Simulation summary

Task: estimate the HSE06@PBE result for cubic SrHfO3 [Pm-3m].
Answer: calculated min. direct gap 5.846 eV
Measurements on SrHfO3 (Pnma) find a band gap of 6.1 eV (film, spectroscopic ellipsometry).

Q: What does PBE+D3(BJ) give for ordered HfS1.5Se0.5 [P3m1] (biaxial ε_∥ = -1.5%, (0001) plane)?
A: The volume per atom is 21.7 Å3/atom.

Q: What does GGA-PBEsol give for the lead antimonide PbSb [P4/mmm] (remark: doubtful)?
A: The average electron speed at the Fermi level is 11.26 10⁵ m/s.

Task: estimate the GGA-PBE result for La5Bi3 [P63/mcm].
Answer: volume per atom 34.6 Å3/atom